Simulation summary

With r²SCAN, we obtain for In11Sr28 in Imm2 a mean atomic volume of 41.4 Å3/atom. As measured, it has a volume of 41.14 Å³/atom (diffraction).
Calculations on GaNi4Fe in C2/m with r²SCAN yield a mean atomic volume of 11.2 Å3/atom.
Calculations on Zn2Ag3 in C2/m with r²SCAN yield a mean atomic volume of 15.9 Å3/atom.
Calculations on C16H24CoN6O12 in P-1 with r²SCAN+rVV10 yield a mean atomic volume of 8.8 Å3/atom.
With r²SCAN+rVV10, we obtain for PaMg2Tl3Se6 in C2/m a mean atomic volume of 26.7 Å3/atom.
With r²SCAN, we obtain for LiClO4·H2O in C2/c a mean atomic volume of 10.1 Å3/atom.
Calculations on SrLaCuTeS2 in Cmcm with r²SCAN+rVV10 yield a mean atomic volume of 27.6 Å3/atom.
Calculations on Al2Pt3 in P-3m1 with r²SCAN yield a mean atomic volume of 15.5 Å3/atom.
With r²SCAN, we obtain for Hf4C2PS in P-6m2 a mean atomic volume of 15.0 Å3/atom.
Calculations on MnNi4 in I4/m with r²SCAN yield a mean atomic volume of 11.1 Å3/atom.
Calculations on C14H15FeNO2 in P21 with r²SCAN+rVV10 yield a mean atomic volume of 8.7 Å3/atom.
Calculations on Rh3FeZr8 in C222 with r²SCAN yield a mean atomic volume of 19.7 Å3/atom.
Calculations on MgK2SiTe4 in I-42m with r²SCAN+rVV10 yield a mean atomic volume of 32.2 Å3/atom.
Calculations on KCs2AsCl6 in Fm-3m with r²SCAN+rVV10 yield a mean atomic volume of 31.6 Å3/atom.
Calculations on Cu4YP3 in P4/mmm with r²SCAN yield a mean atomic volume of 14.5 Å3/atom.
With r²SCAN+U+rVV10, we obtain for FeCuBr4 in C222_1 a mean atomic volume of 28.3 Å3/atom.